First-principles data

## ZrOTe in No. 129
r²SCAN+rVV10 results
formation energy: -2.41 eV per atom

## CuAlS2 in P-4m2, O substituting for S, 1 in 32
r²SCAN0 results
theoretical widest gap near the Fermi level: 3.696 eV
theoretical gap between filled and empty levels: 3.696 eV
measured: undoped CuAlS2 (I-42d): band gap = 3.4 eV

## Rh2Pt9Au in P4/mmm, Co substituting for Rh, 1 in 4
r²SCAN results
substitution energy: -0.50 eV

## Nb<sub>3</sub>O<sub>2</sub>N in No. 123
rev-vdW-DF2 results
remark: doubtful: it includes the strain energy of another functional's geometry
energy of mixing from NbO and NbN in the Pm-3m structure: -100.0 meV/atom

## Y<sub>2</sub>Fe<sub>2</sub>CSn<sub>2</sub> in No. 12, Mn at the Fe position (Mn<sub>Fe</sub>), 1 of 8 replaced
PBEsol results
density of states within about 0.4 eV of the Fermi level: 0.633 states/eV per atom
spin polarisation near the Fermi level: -1.32 %
net spin moment of the cell: 0.347 μB
largest spin moment on one atom: 0.471 μB

## Ti<sub>3</sub>FeIr<sub>2</sub> in No. 123
r²SCAN+rVV10 results
formation energy: -0.69 eV per atom

## SrBiCuS<sub>3</sub> in No. 63
r²SCAN results
density: 5.556 g/cm³
mean distance to the nearest neighbour: 2.554 Å
lattice constant a: 3.995 Å
lattice constant b: 13.03 Å
lattice constant c: 10.48 Å
mean distance from Sr to its 6 nearest neighbours: 3.060 Å

## Ca2Ni in Pnma
r²SCAN results
lattice constant a: 6.003 Å
lattice constant b: 3.992 Å
lattice constant c: 14.56 Å
density: 2.643 g/cm³
mean distance to the nearest neighbour: 2.714 Å
mean distance from Ni to its 2 nearest neighbours: 2.333 Å

## MnIr2Ga in Fm-3m, Cu substituting for Mn, 1 in 8
BEEF-vdW results
density of states within about 0.4 eV of the Fermi level: 0.592 states/eV per atom
spin polarisation near the Fermi level: 65.17 %
net spin moment of the cell: 28.3 μB
largest spin moment on one atom: 3.449 μB

## 8H-ZnS in No. 186, Bi at the S position (Bi<sub>S</sub>) (site 1 of 4), 1 of 32 replaced
PBEsol results
remark: doubtful: the moment doesn't fit the electron count, so bands are partly filled on this k-mesh
theoretical widest gap near the Fermi level: 0.555 eV
theoretical gap between filled and empty levels: 0.000 eV
measured: undoped ZnS (8H, P63mc): band gap = 3.83 eV

## NiCu (001) in No. 141, film thickness 5.2 Å
r²SCAN+SOC results
magnetic moment: 0.35 μB per atom

## Ag<sub>12</sub>InSn<sub>3</sub> in No. 123
HSEsol results
density of states within about 0.4 eV of the Fermi level: 0.279 states/eV per atom

## CdSn<sub>3</sub>Te<sub>4</sub> (110) in No. 123, film thickness 9.3 Å
MACE-MPA-0 (machine-learned potential) results
surface energy: 0.21 J/m²

## ErAuCu<sub>4</sub> in No. 216
r²SCAN results
density of states within about 0.4 eV of the Fermi level: 1.130 states/eV per atom
spin polarisation near the Fermi level: -56.57 %
largest spin moment on one atom: 2.786 μB

## GaAl<sub>3</sub>PAs<sub>3</sub> in No. 156, neutral As antisite on the Ga site (As<sub>Ga</sub>), 32-atom supercell, referenced to the pure elements
HSE06 results
remark: doubtful: it includes the strain energy of another functional's geometry
formation energy: 2.42 eV

## YNbO<sub>4</sub> in No. 13
PBEsol results
volume: 12.0 Å³ per atom
measured: YNbO4 (C2/c): volume = 12.36 Å³/atom (diffraction)

## La2Ir2Pt2P3 in I-4m2, As substituting for P (5-fold site), 1 in 12
optPBE-vdW results
remark: doubtful: it includes the strain energy of another functional's geometry
substitution energy: 0.62 eV

## Ag<sub>7</sub>In in No. 225, Zn at the In position (Zn<sub>In</sub>), 1 of 4 replaced
PBEsol results
density of states within about 0.4 eV of the Fermi level: 0.252 states/eV per atom

## BaSr<sub>8</sub>Ca<sub>4</sub> (100) in No. 87, film thickness 14.8 Å
r²SCAN results
density of states within about 0.2 eV of the Fermi level: 1.320 states/eV per atom

## V<sub>5</sub>MnFe<sub>4</sub> (110) in No. 123, film thickness 4.0 Å
PBEsol results
density of states within about 0.2 eV of the Fermi level: 1.063 states/eV per atom
spin polarisation near the Fermi level: -2.14 %

## MgCd<sub>3</sub>STe<sub>3</sub> in No. 160, neutral Cd vacancy (V<sub>Cd</sub>) (next to 1 S and 3 Te), 32-atom simulation cell
r²SCAN+D3(BJ) results
theoretical widest gap near the Fermi level: 1.036 eV
theoretical gap between filled and empty levels: 0.000 eV

## stannite Cu<sub>2</sub>ZnSnSe<sub>4</sub>, Ge at the Se position (Ge<sub>Se</sub>), 1 of 16 replaced
SG4 results
remark: doubtful: it includes the strain energy of another functional's geometry
substitution energy: 1.87 eV

## Mg<sub>2</sub>ScCu<sub>9</sub> in No. 12, neutral Mg vacancy (V<sub>Mg</sub>), 36-atom supercell, referenced to the pure elements
PET-MAD-S 1.6 (machine-learned potential) results
formation energy: 2.03 eV

## Ti2Co3Ni in R-3m
rev-vdW-DF2 results
remark: doubtful: the cells may be in different spin or electronic states, so their differences needn't come from the stated change
density of states within about 0.4 eV of the Fermi level: 1.418 states/eV per atom

## In6AlP3As4 in Cm, Si substituting for As (site 4 of 4), 1 in 12
r²SCAN results
substitution energy: 1.25 eV

## In<sub>2</sub>AlP<sub>3</sub> in No. 6, Si at the Al position (Si<sub>Al</sub>) (site 2 of 2), 1 of 4 replaced
vdW-DF-C09 results
remark: doubtful: it includes the strain energy of another functional's geometry
substitution energy: 1.75 eV

## Hf<sub>2</sub>PdNi<sub>3</sub>Al<sub>2</sub> in No. 156, neutral Ni antisite on the Al site (Ni<sub>Al</sub>) (next to 6 Ni), 32-atom supercell, referenced to the pure elements
HSE06 results
remark: doubtful: it includes the strain energy of another functional's geometry
formation energy: 1.87 eV

## Y<sub>5</sub>Cu<sub>4</sub>Ga in No. 123
PET-MAD-S 1.6 (machine-learned potential) results
remark: without LO-TO splitting
highest zone-center phonon: 169 cm⁻¹

## CaMg2AsSb in P3m1, (11-20) surface, 9.0 Å film
MS-PBEl results
theoretical band gap: 1.53 eV

## ScVAu<sub>4</sub> in No. 123, Ni at the Au position (Ni<sub>Au</sub>) (next to 5 Au, 4 Sc and 1 V), 1 of 16 replaced
r²SCAN+rVV10 results
density of states within about 0.4 eV of the Fermi level: 0.449 states/eV per atom
spin polarisation near the Fermi level: 26.71 %
net spin moment of the cell: 7.329 μB
largest spin moment on one atom: 2.193 μB

## NbW<sub>4</sub> (100) in No. 12, film thickness 19.4 Å
HSE03 results
remark: doubtful: it includes the strain energy of another functional's geometry
surface energy: 3.79 J/m²

## Ba<sub>2</sub>NiOsO<sub>6</sub> in No. 225, Rb at the Ba position (Rb<sub>Ba</sub>), 1 of 8 replaced
r²SCAN results
substitution energy: 3.70 eV